Calculated properties

| compound | space group | case | functional | remark | result | expt. |
|---|---|---|---|---|---|---|
| ZrTiSi₄ | Amm2, No. 38 | - | r2SCAN | - | DOS near EF (about ±0.2 eV) 0.211 states/eV per atom | - |
| SnGe₄Si | P2₁, No. 4 | - | MACE-MPA-0 (machine-learned potential) | - | elastic Debye temperature θD 303.0 K | - |
| SnSi₅Ge₆ | Pm, No. 6 | - | GFN1-xTB (tight binding) | without LO-TO splitting | highest-frequency Γ mode without LO–TO splitting 344 cm⁻¹ | - |
| MgCr₂O₄ (magnesium chromite) | Fd3̄m, No. 227 | - | BLYP | not the ground state | net spin moment 0.86 μB/atom | - |
| CoNi₃SiGe₃ | Pm, No. 6 | - | r2SCAN | - | volume per atom 12.8 Å³/atom | - |
| InTe (indium(II) telluride) | P6₃/mmc, No. 194 | - | HSEsol | - | calculated bandgap energy 0.76 eV | InTe (P63/mmc): band gap 2.1 eV (film, 1 layer, scanning tunnelling spectroscopy) |
| Ca₂CuFeO₄ | P4/mmm, No. 123 | +1.2% (001) biaxial strain | SevenNet-l3i5 (machine-learned potential) | - | strain energy per atom 4.140 meV atom⁻¹; mean in-plane normal stress in the tension-positive convention 4.385 GPa | - |
| NiCu₂Sn | Pmmn, No. 59 | same cell size and shape as AgCu₂Sn | PBEsol | - | mean nearest-neighbor separation 2.656 Å; mean bond length between the Ni site and its 12 nearest neighbours 2.791 Å | - |
| Nb₂Se₅ | I4/mmm, No. 139 | - | AM05 | - | DOS near EF (about ±0.2 eV) 0.525 states/eV per atom | - |
| TaOTe | Pmn21 | at 7.5 GPa | PBEsol | - | longest O bond length in the first coordination shell 2.032 Å; volume change -5.280 % | - |
| LuVO₄ (lutetium vanadate) | P2₁, No. 4 | - | PBE | - | volumetric mass density 6.878 g/cm^3; mean nearest-neighbor separation 1.878 Å; length of lattice vector a 5.221 Å; lattice parameter b 5.099 Å; unit cell dimension c 5.337 Å; lattice parameter β (conventional cell) 99.89 deg | LuVO4 (zircon type, I41/amd): density 6.23 g/cm³ |
| Cr₅FeSe₃Te₃ | P3m1, No. 156 | - | PBEsol | - | length of lattice vector a 3.838 Å; unit cell dimension c 17.34 Å; volumetric mass density 7.026 g/cm^3; mean nearest-neighbor separation 2.606 Å; minimum first-shell distance around Se 2.495 Å; longest Se bond length in the first coordination shell 2.632 Å | - |